We ran r2SCAN on Fe8N (iron nitride) (space group Fm-3m) and found that its formation energy per atom is 0.08 eV/atom. Experiment gives Fe8N (phase not stated) a formation enthalpy of -11.286 kJ/mol (298 K).
We ran the study of adsorption in HSE06 (starting from r2SCAN's structures) on the (001) surface of Ca-Rh compound CaRh3 (space group C2/m) and found that its HSE06 adsorption energy of H is -0.688 eV.
When K2Ca(SeO3)2 (space group R-3) is calculated with r2SCAN+rVV10, the volume per atom is 16.2 Å³ per atom.
When WSi35C36 (space group P3m1) is calculated with r2SCAN, the calculated density is 3.53 g/cm3, the decomposition energy ΔE_d (compound minus competing phases) is 63 meV per atom and the E_coh is 6.42 eV/atom.
We ran r2SCAN+rVV10 on Cr7(PO4)6 (space group P-1) and found that its modulus of rigidity is 65 GPa and its modulus of elasticity is 170 GPa.
When Sc2SiTe (space group R-3m) is calculated with r2SCAN, the surface energy for the energetically favored orientation and termination is 0.67 J/m2 and the work function Φ for the most stable facet and termination is 4.26 eV.
We ran r2SCAN (on a learned potential's structures, which DFT didn't relax again where its forces were small, with any size correction from that potential's own relaxations) on RbAlF4 (space group Pmmn) (remark: here with no correction for the supercell's size) and found that its 3D F vacancy migration barrier is 1.035 eV.
We ran r2SCAN+U+rVV10 on α-MnMoO4-type chromium orthovanadate and found that its calculated E_g is 2.38 eV. Experiment gives CrVO4 (Cmcm) an optical gap of 2.62 eV (from a Tauc plot for direct transitions, at room temperature, by optical absorption, on a pressed polycrystalline pellet).